First-principles data

N in P-1, #2 (P = 2 GPa) was studied in GW (G0W0@r2SCAN), where its theoretical band gap equals 12.3 eV. In experiments on N2 (Pa-3), the optical gap is 8.5 eV (film, 6 K, VUV absorption).
YScAlN<sub>3</sub> in P3m1, #156 (-0.8% [1-100] uniaxial strain) was studied in SCAN0, where its theoretical band gap equals 2.3 eV.